How well do first-principles methods describe SrC4O4 (I41/amd)?

Lattice constant a. Calculations give 7.278 Å with HSE06. Measurements give 7.21 Å (SrADC type, tetragonal, 300 K, X-ray diffraction).

Lattice constant c. Calculations give 10.35 Å with HSE06. In the lab it is 10.338 Å (SrADC type, tetragonal, 300 K, X-ray diffraction).